compound	symmetry	case	functional	result	measured
Ir$_2$AgZn$_5$	I4/mmm, no. 139	-	r²SCAN	cell length a 5.511 Å; lattice constant c 7.405 Å; ρ 12.10 g cm⁻³; avg. NN distance r$_{NN}$ 2.688 Å; minimum first-shell distance around Ir 2.688 Å; distance from Ir to its farthest first-shell neighbor 2.755 Å	-
ordered Ti$_2$IrSi$_{1.5}$Ge$_{0.5}$	Amm2, no. 38	-	r²SCAN	cell length a 3.920 Å; unit cell dimension b 8.728 Å; lattice constant c 8.660 Å; ρ 8.214 g cm⁻³; avg. NN distance r$_{NN}$ 2.461 Å	-
L12 TaIr$_3$	Pm$\bar{3}$m, no. 221	-	r²SCAN	cell length a 3.898 Å; ρ 21.24 g cm⁻³; avg. NN distance r$_{NN}$ 2.756 Å; closest interatomic contact involving iridium 2.756 Å	a = 3.886 Å (diffraction), density 20.6 g/cm³ (approximate)
Ti$_3$TaTl$_2$C$_2$	P3m1, no. 156	pressurized to 3 GPa	r²SCAN	cell length a 3.139 Å; lattice constant c 14.12 Å; ρ 10.44 g cm⁻³; avg. NN distance r$_{NN}$ 2.344 Å; minimum first-shell distance around C 2.115 Å; distance from C to its farthest first-shell neighbor 2.185 Å	-
NaSeO4	P-1	-	GGA-PBEsol	cell length a 5.050 Å; unit cell dimension b 5.815 Å; lattice constant c 6.300 Å; ρ 3.190 g cm⁻³; avg. NN distance r$_{NN}$ 1.732 Å	-
Ta2Nb5	I4/mmm	-	r²SCAN	cell length a 3.301 Å; lattice constant c 23.14 Å; ρ 10.88 g cm⁻³; avg. NN distance r$_{NN}$ 2.856 Å	-
Nb$_4$GaC$_2$	R$\bar{3}$m, no. 166	-	r²SCAN	cell length a 3.139 Å; lattice constant c 35.35 Å; ρ 7.687 g cm⁻³; avg. NN distance r$_{NN}$ 2.279 Å	-
KMgCuS$_2$	P2/c, no. 13	-	GGA-PBEsol	cell length a 7.082 Å; unit cell dimension b 5.281 Å; lattice constant c 6.413 Å; ρ 2.763 g cm⁻³; avg. NN distance r$_{NN}$ 2.419 Å; lattice angle β of the conventional cell 106.8 °	-